Q: What does DFT (r2SCAN) give for Cu₂CeK₂S₄ (C2/m)?
A: The ΔHf is -1.4 eV atom⁻¹.

Task: estimate the DFT (r2SCAN) result for Cs2AgBiCl6 double perovskite (Fm-3m).
Answer: magnetic moment 0.0 μB per atom

Task: estimate the r2SCAN+rVV10 result for AsTeI (P3m1).
Answer: atomic volume 32 Å³/atom

Task: estimate the DFT (r2SCAN) result for Lu₂AsS (I4₁/amd).
Answer: magnetic moment 0.0 μB per atom

Task: estimate the DFT (r2SCAN) result for BeCu₂ (P-62m) (spin polarization neglected).
Answer: B0 159 GPa

Q: What does r2SCAN+U give for Fe₄La₃SrO₁₂ (P2₁/m)?
A: The volumetric mass density is 6.36 g/cm³, the energy above the convex hull of competing phases is 7 meV atom⁻¹ and the DOS(EF) is 0.03 per eV per atom.

Task: estimate the DFT (r2SCAN) result for MnLi₂NaP₂ (I-42d).
Answer: atomic volume 18 Å³/atom

As measured, Gd2O2S (P-3m1) has a formation enthalpy of -1744 kJ/mol (powder, average of compiled experimental values).
Task: estimate the DFT (r2SCAN) result for Gadox (gadolinium oxysulfide).
Answer: ΔHf -3.4 eV atom⁻¹

Q: What does r2SCAN+U give for FeBa₃O₅ (Ibam)?
A: The magnetic moment is 0.0 μB per atom.

Task: estimate the a fit to the RPA's screening (on r2SCAN's bands) result for RbTlCl2 (Fm-3m).
Answer: screening wavenumber 1.25 Å⁻¹

Task: estimate the hybrid DFT (HSE06) result for Li₄CO₄ (Cmcm).
Answer: theoretical E_gap 7.8 eV

Q: What does PBEsol+DMFT at 600 K with a fixed double counting give for ZrNi₂Sb (P6₃/mmc)?
A: The spectral weight on magnetic ions normalised to the total at the poorer edge of the DMFT energy gap, assigned 0 if there is no gap or a broad band sets it is 0.0 %.

Task: estimate the DFT (r2SCAN) result for Al₂Ni₃Y (P6/mmm).
Answer: volumetric mass density 6.02 g/cm³, energy above the convex hull of competing phases 13 meV atom⁻¹, cohesive energy Ec 4.81 eV atom⁻¹ and DOS(EF) 0.44 per eV per atom

Q: What does hybrid DFT (HSE06) give for calomel (mercurous chloride)?
A: The theoretical minimum direct band gap is 4.00 eV.

Task: estimate the DFT (r2SCAN) result for AlInSiS₄ (P-42c).
Answer: volumetric mass density 2.80 g/cm³ and cohesive energy Ec 4.12 eV atom⁻¹

Q: What does r2SCAN+rVV10 give for Ba₂Li₃Sb₄ (Ibam)?
A: The magnetic moment is 0.0 μB per atom.

Q: What does r2SCAN+rVV10 give for 2H-lanthanum dibromide (P6₃/mmc)?
A: The ΔHf is -2.1 eV atom⁻¹.

Q: What does DFT (r2SCAN) give for AuSrAs (P6₃/mmc)?
A: The theoretical E_gap is 0.0 eV.

Task: estimate the r2SCAN+rVV10 result for cesium chromium tribromide (C2/c).
Answer: ΔHf -1.5 eV atom⁻¹

Task: estimate the DFT (r2SCAN) result for PbBaRaO₄ (P4/mmm).
Answer: ΔHf -2.2 eV atom⁻¹

Q: What does r2SCAN+rVV10 give for IrLa₃I₃ (I4₁32)?
A: The atomic volume is 35 Å³/atom.

Q: What does DFT (r2SCAN) give for InYCs₂Cl₆ (Fm-3m)?
A: The volumetric mass density is 3.14 g/cm³, the energy above the convex hull of competing phases is 28 meV atom⁻¹ and the cohesive energy Ec is 3.77 eV atom⁻¹.

Q: What does DFT (r2SCAN) give for K2MgC4 (Pn-3m)?
A: The atomic volume is 21 Å³/atom.

Q: What does DFT (r2SCAN) give for CuAgBaS₂ (I-4m2)?
A: The volumetric mass density is 5.89 g/cm³, the energy above the convex hull of competing phases is 94 meV atom⁻¹ and the cohesive energy Ec is 3.95 eV atom⁻¹.

Task: estimate the an optimally tuned hybrid (PBE-based) result for CuBS₂ (I-42d).
Answer: tuned short-range exact-exchange mixing parameter 24.6 % and Wannier function spread (tuning orbital) 3.68 Å²

Q: What does r2SCAN+U give for V₂Rb₇F₁₁ (I4/mmm)?
A: The magnetic moment is 0.0 μB per atom.

Q: What does r2SCAN+U give for TcFe₂CoO₆ (R3)?
A: The atomic volume is 10 Å³/atom.

Experimentally, Ga2S3 (Cc) has a volume of 21.34 Å³/atom (294 K, diffraction).
Task: estimate the r2SCAN+D4 result for Ga2S3 (P21/c).
Answer: atomic volume 23 Å³/atom

Task: estimate the hybrid DFT (HSE06) result for ZnLi₂O₂ (C2).
Answer: magnetic moment 0.0 μB per atom

Task: estimate the r2SCAN+U result for Ni₂NaKO₄ (P-1).
Answer: magnetic moment 0.0 μB per atom

Task: estimate the r2SCAN+U result for FeMn₂MgO₄ (Pc).
Answer: ΔHf -2.1 eV atom⁻¹

Q: What does DD-r2SCANH with spin-orbit coupling give for WGaLuO₆ (P312)?
A: The theoretical E_gap is 5.0 eV.